* CuHo2KSe4 (Cmcm): r2SCAN κ_L along a at 300 K (BTE, r2SCAN) 2.87 W/(m K), r2SCAN lattice thermal conductivity κ_L in the b direction at 300 K from the phonon Boltzmann equation 1.51 W/(m K), lattice contribution to the c-axis thermal conductivity at 300 K from Boltzmann transport theory at the r2SCAN level 1.59 W/(m K), mean free path above which phonons carry half of the heat at 300 K (Boltzmann transport, r²SCAN) 29.3 nm, lattice contribution to the thermal conductivity at 300 K (directional average, single isotope per element, r2SCAN + BTE) 2.00 W/(m K), 4-phonon to total scattering rate ratio for heat-carrying modes (phonon BTE, r2SCAN, 300 K) 13.2 %
* Na2Te4O9 (P-1): r2SCAN κ_L along a at 300 K (BTE, r2SCAN) 1.71 W/(m K), r2SCAN lattice thermal conductivity κ_L in the b direction at 300 K from the phonon Boltzmann equation 1.26 W/(m K), lattice contribution to the c-axis thermal conductivity at 300 K from Boltzmann transport theory at the r2SCAN level 1.19 W/(m K), mean free path above which phonons carry half of the heat at 300 K (Boltzmann transport, r²SCAN) 14.0 nm, lattice contribution to the thermal conductivity at 300 K (directional average, single isotope per element, r2SCAN + BTE) 1.26 W/(m K), 4-phonon to total scattering rate ratio for heat-carrying modes (phonon BTE, r2SCAN, 300 K) 15.5 %
* alpha-quartz BeF2 (P3_121): r2SCAN κ_L along a at 300 K (BTE, r2SCAN) 2.36 W/(m K), r2SCAN lattice thermal conductivity κ_L in the b direction at 300 K from the phonon Boltzmann equation 2.36 W/(m K), lattice contribution to the c-axis thermal conductivity at 300 K from Boltzmann transport theory at the r2SCAN level 3.57 W/(m K), mean free path above which phonons carry half of the heat at 300 K (Boltzmann transport, r²SCAN) 2.4 nm, lattice contribution to the thermal conductivity at 300 K (directional average, single isotope per element, r2SCAN + BTE) 2.77 W/(m K), 4-phonon to total scattering rate ratio for heat-carrying modes (phonon BTE, r2SCAN, 300 K) 29.8 %
* rutile ZnF2 (P4_2/mnm): r2SCAN κ_L along a at 300 K (BTE, r2SCAN) 6.97 W/(m K), r2SCAN lattice thermal conductivity κ_L in the b direction at 300 K from the phonon Boltzmann equation 6.97 W/(m K), lattice contribution to the c-axis thermal conductivity at 300 K from Boltzmann transport theory at the r2SCAN level 9.23 W/(m K), mean free path above which phonons carry half of the heat at 300 K (Boltzmann transport, r²SCAN) 12.1 nm, lattice contribution to the thermal conductivity at 300 K (directional average, single isotope per element, r2SCAN + BTE) 7.81 W/(m K), 4-phonon to total scattering rate ratio for heat-carrying modes (phonon BTE, r2SCAN, 300 K) 12.7 %
* La2BaO4 (Fd-3m): r2SCAN κ_L along a at 300 K (BTE, r2SCAN) 7.05 W/(m K), r2SCAN lattice thermal conductivity κ_L in the b direction at 300 K from the phonon Boltzmann equation 7.05 W/(m K), lattice contribution to the c-axis thermal conductivity at 300 K from Boltzmann transport theory at the r2SCAN level 7.05 W/(m K), mean free path above which phonons carry half of the heat at 300 K (Boltzmann transport, r²SCAN) 102.1 nm, lattice contribution to the thermal conductivity at 300 K (directional average, single isotope per element, r2SCAN + BTE) 7.07 W/(m K), 4-phonon to total scattering rate ratio for heat-carrying modes (phonon BTE, r2SCAN, 300 K) 3.8 %
* La3N2Se (P-3m1): r2SCAN (remark: without scattering by electrons; metallic, and in good metals electrons carry most of the heat; the lattice part leaves out scattering by electrons, so may be too high) κ_L along a at 300 K (BTE, r2SCAN) 4.84 W/(m K), r2SCAN lattice thermal conductivity κ_L in the b direction at 300 K from the phonon Boltzmann equation 4.84 W/(m K), lattice contribution to the c-axis thermal conductivity at 300 K from Boltzmann transport theory at the r2SCAN level 5.42 W/(m K), lattice contribution to the thermal conductivity at 300 K (directional average, single isotope per element, r2SCAN + BTE) 5.06 W/(m K), largest principal value of the r2SCAN BTE lattice thermal conductivity tensor at 300 K 5.42 W/(m K)
* alpha-CaAlF5 (C2/c): r2SCAN κ_L along a at 300 K (BTE, r2SCAN) 5.19 W/(m K), r2SCAN lattice thermal conductivity κ_L in the b direction at 300 K from the phonon Boltzmann equation 3.29 W/(m K), lattice contribution to the c-axis thermal conductivity at 300 K from Boltzmann transport theory at the r2SCAN level 5.71 W/(m K), mean free path above which phonons carry half of the heat at 300 K (Boltzmann transport, r²SCAN) 7.4 nm, lattice contribution to the thermal conductivity at 300 K (directional average, single isotope per element, r2SCAN + BTE) 4.69 W/(m K), 4-phonon to total scattering rate ratio for heat-carrying modes (phonon BTE, r2SCAN, 300 K) 23.1 %
* zircon (ZrSiO4): r2SCAN κ_L along a at 300 K (BTE, r2SCAN) 20.20 W/(m K), r2SCAN lattice thermal conductivity κ_L in the b direction at 300 K from the phonon Boltzmann equation 20.20 W/(m K), lattice contribution to the c-axis thermal conductivity at 300 K from Boltzmann transport theory at the r2SCAN level 24.16 W/(m K), mean free path above which phonons carry half of the heat at 300 K (Boltzmann transport, r²SCAN) 54.7 nm, lattice contribution to the thermal conductivity at 300 K (directional average, single isotope per element, r2SCAN + BTE) 21.94 W/(m K), 4-phonon to total scattering rate ratio for heat-carrying modes (phonon BTE, r2SCAN, 300 K) 3.7 %; vs experiment: thermal conductivity = 0.0401 W/(cm K) (zircon, single crystal, in the basal plane, 318.7 K, natural crystal with some impurity), thermal conductivity = 4.8 W/(m K) (zircon, along c, 298 K)
* InSc3S6 (R3): r2SCAN κ_L along a at 300 K (BTE, r2SCAN) 2.73 W/(m K), r2SCAN lattice thermal conductivity κ_L in the b direction at 300 K from the phonon Boltzmann equation 2.73 W/(m K), lattice contribution to the c-axis thermal conductivity at 300 K from Boltzmann transport theory at the r2SCAN level 3.12 W/(m K), mean free path above which phonons carry half of the heat at 300 K (Boltzmann transport, r²SCAN) 46.7 nm, lattice contribution to the thermal conductivity at 300 K (directional average, single isotope per element, r2SCAN + BTE) 2.87 W/(m K), 4-phonon to total scattering rate ratio for heat-carrying modes (phonon BTE, r2SCAN, 300 K) 6.4 %
* FeRb3O3 (C2/m): r2SCAN (remark: without scattering by spins) κ_L along a at 300 K (BTE, r2SCAN) 1.10 W/(m K), r2SCAN lattice thermal conductivity κ_L in the b direction at 300 K from the phonon Boltzmann equation 0.72 W/(m K), lattice contribution to the c-axis thermal conductivity at 300 K from Boltzmann transport theory at the r2SCAN level 0.92 W/(m K), lattice contribution to the thermal conductivity at 300 K (directional average, single isotope per element, r2SCAN + BTE) 0.93 W/(m K), largest principal value of the r2SCAN BTE lattice thermal conductivity tensor at 300 K 1.15 W/(m K)
* B2AsP (I-42d): r2SCAN+rVV10 κ_L along a at 300 K (BTE, r2SCAN) 268.94 W/(m K), r2SCAN lattice thermal conductivity κ_L in the b direction at 300 K from the phonon Boltzmann equation 268.94 W/(m K), lattice contribution to the c-axis thermal conductivity at 300 K from Boltzmann transport theory at the r2SCAN level 268.31 W/(m K), mean free path above which phonons carry half of the heat at 300 K (Boltzmann transport, r²SCAN) 745.8 nm, lattice contribution to the thermal conductivity at 300 K (directional average, single isotope per element, r2SCAN + BTE) 280.62 W/(m K), 4-phonon to total scattering rate ratio for heat-carrying modes (phonon BTE, r2SCAN, 300 K) 3.5 %
* Ti3MgLa2Sr2O12 (P1): r2SCAN κ_L along a at 300 K (BTE, r2SCAN) 2.58 W/(m K), r2SCAN lattice thermal conductivity κ_L in the b direction at 300 K from the phonon Boltzmann equation 2.48 W/(m K), lattice contribution to the c-axis thermal conductivity at 300 K from Boltzmann transport theory at the r2SCAN level 2.19 W/(m K), mean free path above which phonons carry half of the heat at 300 K (Boltzmann transport, r²SCAN) 5.7 nm, lattice contribution to the thermal conductivity at 300 K (directional average, single isotope per element, r2SCAN + BTE) 2.42 W/(m K), 4-phonon to total scattering rate ratio for heat-carrying modes (phonon BTE, r2SCAN, 300 K) 11.7 %
* BeAl2Te4 (I-4): r2SCAN κ_L along a at 300 K (BTE, r2SCAN) 9.93 W/(m K), r2SCAN lattice thermal conductivity κ_L in the b direction at 300 K from the phonon Boltzmann equation 9.93 W/(m K), lattice contribution to the c-axis thermal conductivity at 300 K from Boltzmann transport theory at the r2SCAN level 9.79 W/(m K), mean free path above which phonons carry half of the heat at 300 K (Boltzmann transport, r²SCAN) 90.4 nm, lattice contribution to the thermal conductivity at 300 K (directional average, single isotope per element, r2SCAN + BTE) 10.71 W/(m K), 4-phonon to total scattering rate ratio for heat-carrying modes (phonon BTE, r2SCAN, 300 K) 7.9 %
* wurtzite AlN: r2SCAN κ_L along a at 300 K (BTE, r2SCAN) 349.62 W/(m K), r2SCAN lattice thermal conductivity κ_L in the b direction at 300 K from the phonon Boltzmann equation 349.62 W/(m K), lattice contribution to the c-axis thermal conductivity at 300 K from Boltzmann transport theory at the r2SCAN level 311.57 W/(m K), mean free path above which phonons carry half of the heat at 300 K (Boltzmann transport, r²SCAN) 273.1 nm, lattice contribution to the thermal conductivity at 300 K (directional average, single isotope per element, r2SCAN + BTE) 337.26 W/(m K), 4-phonon to total scattering rate ratio for heat-carrying modes (phonon BTE, r2SCAN, 300 K) 2.0 %; vs experiment: thermal conductivity = 180 W/(m K) (wurtzite, ceramic), thermal conductivity = 2.85 W/(cm K) (wurtzite, 300 K, highest measured value)
* half-Heusler RuTaSb: r2SCAN κ_L along a at 300 K (BTE, r2SCAN) 22.42 W/(m K), r2SCAN lattice thermal conductivity κ_L in the b direction at 300 K from the phonon Boltzmann equation 22.42 W/(m K), lattice contribution to the c-axis thermal conductivity at 300 K from Boltzmann transport theory at the r2SCAN level 22.42 W/(m K), mean free path above which phonons carry half of the heat at 300 K (Boltzmann transport, r²SCAN) 55.4 nm, lattice contribution to the thermal conductivity at 300 K (directional average, single isotope per element, r2SCAN + BTE) 22.75 W/(m K), 4-phonon to total scattering rate ratio for heat-carrying modes (phonon BTE, r2SCAN, 300 K) 2.6 %
* MnCd4Te5 (I-4): r2SCAN (remark: without scattering by spins) κ_L along a at 300 K (BTE, r2SCAN) 5.03 W/(m K), r2SCAN lattice thermal conductivity κ_L in the b direction at 300 K from the phonon Boltzmann equation 5.03 W/(m K), lattice contribution to the c-axis thermal conductivity at 300 K from Boltzmann transport theory at the r2SCAN level 4.74 W/(m K), lattice contribution to the thermal conductivity at 300 K (directional average, single isotope per element, r2SCAN + BTE) 4.98 W/(m K), largest principal value of the r2SCAN BTE lattice thermal conductivity tensor at 300 K 5.03 W/(m K)
* SrMnSbF (P4/nmm): r2SCAN (remark: without scattering by spins) κ_L along a at 300 K (BTE, r2SCAN) 4.31 W/(m K), r2SCAN lattice thermal conductivity κ_L in the b direction at 300 K from the phonon Boltzmann equation 4.31 W/(m K), lattice contribution to the c-axis thermal conductivity at 300 K from Boltzmann transport theory at the r2SCAN level 2.92 W/(m K), lattice contribution to the thermal conductivity at 300 K (directional average, single isotope per element, r2SCAN + BTE) 3.86 W/(m K), largest principal value of the r2SCAN BTE lattice thermal conductivity tensor at 300 K 4.31 W/(m K)
* Zn2CaAs2 (P-3m1): r2SCAN+rVV10 κ_L along a at 300 K (BTE, r2SCAN) 5.97 W/(m K), r2SCAN lattice thermal conductivity κ_L in the b direction at 300 K from the phonon Boltzmann equation 5.97 W/(m K), lattice contribution to the c-axis thermal conductivity at 300 K from Boltzmann transport theory at the r2SCAN level 3.65 W/(m K), mean free path above which phonons carry half of the heat at 300 K (Boltzmann transport, r²SCAN) 44.8 nm, lattice contribution to the thermal conductivity at 300 K (directional average, single isotope per element, r2SCAN + BTE) 5.26 W/(m K), 4-phonon to total scattering rate ratio for heat-carrying modes (phonon BTE, r2SCAN, 300 K) 7.7 %
* CdAg2GeTe4 (I-4): r2SCAN κ_L along a at 300 K (BTE, r2SCAN) 1.09 W/(m K), r2SCAN lattice thermal conductivity κ_L in the b direction at 300 K from the phonon Boltzmann equation 1.09 W/(m K), lattice contribution to the c-axis thermal conductivity at 300 K from Boltzmann transport theory at the r2SCAN level 1.07 W/(m K), mean free path above which phonons carry half of the heat at 300 K (Boltzmann transport, r²SCAN) 57.7 nm, lattice contribution to the thermal conductivity at 300 K (directional average, single isotope per element, r2SCAN + BTE) 1.09 W/(m K), 4-phonon to total scattering rate ratio for heat-carrying modes (phonon BTE, r2SCAN, 300 K) 28.9 %
* Zr3GeO8 (I-42m): r2SCAN κ_L along a at 300 K (BTE, r2SCAN) 4.87 W/(m K), r2SCAN lattice thermal conductivity κ_L in the b direction at 300 K from the phonon Boltzmann equation 4.87 W/(m K), lattice contribution to the c-axis thermal conductivity at 300 K from Boltzmann transport theory at the r2SCAN level 3.82 W/(m K), mean free path above which phonons carry half of the heat at 300 K (Boltzmann transport, r²SCAN) 9.6 nm, lattice contribution to the thermal conductivity at 300 K (directional average, single isotope per element, r2SCAN + BTE) 4.55 W/(m K), 4-phonon to total scattering rate ratio for heat-carrying modes (phonon BTE, r2SCAN, 300 K) 9.0 %
* AlGaTe3 (Cc): r2SCAN+rVV10 κ_L along a at 300 K (BTE, r2SCAN) 4.24 W/(m K), r2SCAN lattice thermal conductivity κ_L in the b direction at 300 K from the phonon Boltzmann equation 3.21 W/(m K), lattice contribution to the c-axis thermal conductivity at 300 K from Boltzmann transport theory at the r2SCAN level 4.86 W/(m K), mean free path above which phonons carry half of the heat at 300 K (Boltzmann transport, r²SCAN) 86.8 nm, lattice contribution to the thermal conductivity at 300 K (directional average, single isotope per element, r2SCAN + BTE) 4.18 W/(m K), 4-phonon to total scattering rate ratio for heat-carrying modes (phonon BTE, r2SCAN, 300 K) 9.9 %
* Sn2Zn2SbP3 (C2): r2SCAN+rVV10 κ_L along a at 300 K (BTE, r2SCAN) 17.92 W/(m K), r2SCAN lattice thermal conductivity κ_L in the b direction at 300 K from the phonon Boltzmann equation 17.60 W/(m K), lattice contribution to the c-axis thermal conductivity at 300 K from Boltzmann transport theory at the r2SCAN level 20.07 W/(m K), mean free path above which phonons carry half of the heat at 300 K (Boltzmann transport, r²SCAN) 231.9 nm, lattice contribution to the thermal conductivity at 300 K (directional average, single isotope per element, r2SCAN + BTE) 19.84 W/(m K), 4-phonon to total scattering rate ratio for heat-carrying modes (phonon BTE, r2SCAN, 300 K) 14.0 %
* thortveitite (Sc2Si2O7) (C2/m): r2SCAN κ_L along a at 300 K (BTE, r2SCAN) 9.67 W/(m K), r2SCAN lattice thermal conductivity κ_L in the b direction at 300 K from the phonon Boltzmann equation 8.82 W/(m K), lattice contribution to the c-axis thermal conductivity at 300 K from Boltzmann transport theory at the r2SCAN level 10.89 W/(m K), mean free path above which phonons carry half of the heat at 300 K (Boltzmann transport, r²SCAN) 38.0 nm, lattice contribution to the thermal conductivity at 300 K (directional average, single isotope per element, r2SCAN + BTE) 9.80 W/(m K), 4-phonon to total scattering rate ratio for heat-carrying modes (phonon BTE, r2SCAN, 300 K) 15.3 %; vs experiment: thermal conductivity = 9.3 W/(m K) (polycrystal, 295 K, steady-state thermoreflectance)
* NaP (P2_12_12_1): r2SCAN κ_L along a at 300 K (BTE, r2SCAN) 1.35 W/(m K), r2SCAN lattice thermal conductivity κ_L in the b direction at 300 K from the phonon Boltzmann equation 0.87 W/(m K), lattice contribution to the c-axis thermal conductivity at 300 K from Boltzmann transport theory at the r2SCAN level 0.91 W/(m K), mean free path above which phonons carry half of the heat at 300 K (Boltzmann transport, r²SCAN) 5.3 nm, lattice contribution to the thermal conductivity at 300 K (directional average, single isotope per element, r2SCAN + BTE) 1.04 W/(m K), 4-phonon to total scattering rate ratio for heat-carrying modes (phonon BTE, r2SCAN, 300 K) 15.9 %
* 6H-SiC (P6_3mc): r2SCAN κ_L along a at 300 K (BTE, r2SCAN) 420.91 W/(m K), r2SCAN lattice thermal conductivity κ_L in the b direction at 300 K from the phonon Boltzmann equation 420.91 W/(m K), lattice contribution to the c-axis thermal conductivity at 300 K from Boltzmann transport theory at the r2SCAN level 267.52 W/(m K), mean free path above which phonons carry half of the heat at 300 K (Boltzmann transport, r²SCAN) 642.2 nm, lattice contribution to the thermal conductivity at 300 K (directional average, single isotope per element, r2SCAN + BTE) 417.24 W/(m K), 4-phonon to total scattering rate ratio for heat-carrying modes (phonon BTE, r2SCAN, 300 K) 1.1 %; vs experiment: thermal conductivity = 4.9 W/(cm K) (6H, single crystal, in the basal plane, 300 K, n-type, N impurity 1e17 per cm3, longitudinal heat flow), thermal conductivity = 273 W/(m K) (6H, single crystal, along c, 300 K, semi-insulating)
* ZnCu2GeTe2S2 (C2): r2SCAN κ_L along a at 300 K (BTE, r2SCAN) 6.36 W/(m K), r2SCAN lattice thermal conductivity κ_L in the b direction at 300 K from the phonon Boltzmann equation 6.43 W/(m K), lattice contribution to the c-axis thermal conductivity at 300 K from Boltzmann transport theory at the r2SCAN level 6.45 W/(m K), mean free path above which phonons carry half of the heat at 300 K (Boltzmann transport, r²SCAN) 113.3 nm, lattice contribution to the thermal conductivity at 300 K (directional average, single isotope per element, r2SCAN + BTE) 6.48 W/(m K), 4-phonon to total scattering rate ratio for heat-carrying modes (phonon BTE, r2SCAN, 300 K) 12.4 %
* PbPo (Fm-3m): r2SCAN+rVV10 κ_L along a at 300 K (BTE, r2SCAN) 1.77 W/(m K), r2SCAN lattice thermal conductivity κ_L in the b direction at 300 K from the phonon Boltzmann equation 1.77 W/(m K), lattice contribution to the c-axis thermal conductivity at 300 K from Boltzmann transport theory at the r2SCAN level 1.77 W/(m K), mean free path above which phonons carry half of the heat at 300 K (Boltzmann transport, r²SCAN) 5.5 nm, lattice contribution to the thermal conductivity at 300 K (directional average, single isotope per element, r2SCAN + BTE) 1.77 W/(m K), 4-phonon to total scattering rate ratio for heat-carrying modes (phonon BTE, r2SCAN, 300 K) 21.0 %
* HgAg2GeTe4 (I-4): r2SCAN (remark: without scattering by electrons) κ_L along a at 300 K (BTE, r2SCAN) 0.60 W/(m K), r2SCAN lattice thermal conductivity κ_L in the b direction at 300 K from the phonon Boltzmann equation 0.60 W/(m K), lattice contribution to the c-axis thermal conductivity at 300 K from Boltzmann transport theory at the r2SCAN level 0.51 W/(m K), lattice contribution to the thermal conductivity at 300 K (directional average, single isotope per element, r2SCAN + BTE) 0.58 W/(m K), largest principal value of the r2SCAN BTE lattice thermal conductivity tensor at 300 K 0.60 W/(m K)
* GaZn2AgSe4 (I-42m): r2SCAN+rVV10 κ_L along a at 300 K (BTE, r2SCAN) 3.14 W/(m K), r2SCAN lattice thermal conductivity κ_L in the b direction at 300 K from the phonon Boltzmann equation 3.14 W/(m K), lattice contribution to the c-axis thermal conductivity at 300 K from Boltzmann transport theory at the r2SCAN level 2.86 W/(m K), mean free path above which phonons carry half of the heat at 300 K (Boltzmann transport, r²SCAN) 58.9 nm, lattice contribution to the thermal conductivity at 300 K (directional average, single isotope per element, r2SCAN + BTE) 3.08 W/(m K), 4-phonon to total scattering rate ratio for heat-carrying modes (phonon BTE, r2SCAN, 300 K) 21.1 %
* beta-Ga2Se3 (Cc): r2SCAN+rVV10 κ_L along a at 300 K (BTE, r2SCAN) 5.61 W/(m K), r2SCAN lattice thermal conductivity κ_L in the b direction at 300 K from the phonon Boltzmann equation 4.29 W/(m K), lattice contribution to the c-axis thermal conductivity at 300 K from Boltzmann transport theory at the r2SCAN level 6.15 W/(m K), mean free path above which phonons carry half of the heat at 300 K (Boltzmann transport, r²SCAN) 74.1 nm, lattice contribution to the thermal conductivity at 300 K (directional average, single isotope per element, r2SCAN + BTE) 5.35 W/(m K), 4-phonon to total scattering rate ratio for heat-carrying modes (phonon BTE, r2SCAN, 300 K) 9.7 %; vs experiment: Ga2Se3 (defect zinc blende, F-43m): thermal conductivity = 0.51 W/(m K) (lattice part); Ga2Se3 (phase not stated): thermal conductivity = 0.005 W/(cm K) (298 K, lattice part)
* ScHo3O6 (R-3): r2SCAN κ_L along a at 300 K (BTE, r2SCAN) 12.94 W/(m K), r2SCAN lattice thermal conductivity κ_L in the b direction at 300 K from the phonon Boltzmann equation 12.94 W/(m K), lattice contribution to the c-axis thermal conductivity at 300 K from Boltzmann transport theory at the r2SCAN level 11.35 W/(m K), mean free path above which phonons carry half of the heat at 300 K (Boltzmann transport, r²SCAN) 135.0 nm, lattice contribution to the thermal conductivity at 300 K (directional average, single isotope per element, r2SCAN + BTE) 12.41 W/(m K), 4-phonon to total scattering rate ratio for heat-carrying modes (phonon BTE, r2SCAN, 300 K) 2.5 %
* AlZn2AgS4 (I-42m): r2SCAN κ_L along a at 300 K (BTE, r2SCAN) 4.65 W/(m K), r2SCAN lattice thermal conductivity κ_L in the b direction at 300 K from the phonon Boltzmann equation 4.65 W/(m K), lattice contribution to the c-axis thermal conductivity at 300 K from Boltzmann transport theory at the r2SCAN level 3.56 W/(m K), mean free path above which phonons carry half of the heat at 300 K (Boltzmann transport, r²SCAN) 98.1 nm, lattice contribution to the thermal conductivity at 300 K (directional average, single isotope per element, r2SCAN + BTE) 4.36 W/(m K), 4-phonon to total scattering rate ratio for heat-carrying modes (phonon BTE, r2SCAN, 300 K) 23.3 %